Computed values

Compound & Space group & Method & Isotropic modulus of rigidity [GPa] & Orientation-averaged Young's modulus [GPa] & Isotropic transverse contraction ratio & c11 [GPa] & c12 [GPa] & c13 [GPa] & lab value \\
\hline
fcc Cu & - & optB86b-vdW & 53.8 & 144 & 0.341 & 188 & 132 & 132 & shear modulus 47 GPa (298 K), Young's modulus 129.8 GPa (fcc), Poisson's ratio 0.36 (>99.95% purity), C11 168.4 GPa (single crystal, 300 K), C12 121 GPa (single crystal, 300 K) \\
scheelite-type WPbO4 & I41/a & r2SCAN+rVV10 & 27.7 & 74.6 & 0.346 & 122 & 78.3 & 57.4 & - \\
MAX-phase Ti2GeC & - & BLYP & 91.5 & 225 & 0.228 & 258 & 75.2 & 78.4 & - \\
delafossite PdCoO2 & R-3m & MS2 & 102 & 266 & 0.308 & 354 & 128 & 140 & - \\
hcp Tc & - & vdW-DF2 & 115 & 300 & 0.299 & 408 & 181 & 149 & shear modulus 124 GPa (hcp, polycrystal, 78 K), Young's modulus 322 GPa (hcp, polycrystal, 298 K), Poisson's ratio 0.309 (hcp, polycrystal, 298 K) \\
CrAs & Pnma & HSEsol & 69.7 & 172 & 0.237 & 190 & 80.5 & 73.9 & - \\
Ti4AlN3 MAX phase & - & revPBE & 146 & 350 & 0.194 & 392 & 95.7 & 96.8 & shear modulus 127 GPa (polycrystal, 295 K, ultrasonic pulse-echo), Young's modulus 310 GPa (polycrystal, less than 1 vol% TiN), Poisson's ratio 0.22 (polycrystal, 295 K, ultrasonic pulse-echo) \\
NaNO2 & Imm2 & HSE06+D3 & 13.6 & 35.6 & 0.311 & 38.7 & 25.1 & 12.0 & - \\
zinc-blende InSb & F-43m & B3LYP & 22.5 & 56.2 & 0.247 & 57.7 & 26.7 & 26.7 & shear modulus 22.1 GPa (isotropic average of measured elastic constants), Young's modulus 61.9 GPa (zincblende, isotropic polycrystal average), Poisson's ratio 0.298 (isotropic average of measured elastic constants), C11 66.7 GPa (cubic, single crystal), C12 36.5 GPa (300 K) \\
spinel Sn3N4 & Fd-3m & vdW-DF-cx & 96.5 & 244 & 0.266 & 258 & 132 & 132 & shear modulus 64 GPa (γ, spinel, nanoindentation) \\
B2 NiTi & - & BEEF-vdW & 27.9 & 78.9 & 0.415 & 172 & 147 & 147 & Young's modulus 83 GPa (austenite, approximate value), Poisson's ratio 0.33 (austenite, typical value for wire), C11 180 GPa (B2), C12 150 GPa (B2); NiTi (phase not stated): shear modulus 27 GPa (parent (austenite) phase) \\
CuSiO3·H2O dioptase & - & revPBE+D3 & 38.4 & 100 & 0.307 & 142 & 65.2 & 53.6 & - \\
rock salt RbI & - & HSEsol & 5.48 & 14.2 & 0.290 & 27.7 & 3.0 & 3.0 & shear modulus 5.03 GPa, Young's modulus 13 GPa (polycrystal, 298 K), Poisson's ratio 0.309 (298.15 K), C11 25.6 GPa (rock-salt, single crystal, 300 K), C12 3.7 GPa (NaCl structure, single crystal, 298 K, adiabatic, ultrasonic) \\
rock salt RbBr & Fm-3m & GGA-PBE & 6.33 & 16.1 & 0.274 & 27.1 & 4.3 & 4.3 & shear modulus 6.46 GPa (NaCl structure, polycrystal, 298 K, Voigt-Reuss-Hill average of single-crystal constants, from single-crystal elastic constants), Young's modulus 16.71 GPa (NaCl structure, polycrystal, 298 K, Voigt-Reuss-Hill average of single-crystal constants, from single-crystal elastic constants), Poisson's ratio 0.298 (NaCl structure, polycrystal, 298 K, Voigt-Reuss-Hill average of single-crystal constants, from single-crystal elastic constants), C11 38.63 GPa (4.2 K), C12 4.74 GPa (NaCl structure, single crystal, 4.2 K, adiabatic) \\
TiOCl & Pmmn & PBE0 & 14.3 & 34.7 & 0.211 & 89.8 & 25.2 & 1.0 & - \\
KF & Fm-3m & LAK & 20.0 & 51.7 & 0.295 & 94.4 & 15.7 & 15.7 & shear modulus 16 GPa, Young's modulus 41 GPa, Poisson's ratio 0.275 (isotropic average of measured elastic constants), C11 68.63 GPa (single crystal, 200 K), C12 14.6 GPa (NaCl type, single crystal, 298 K) \\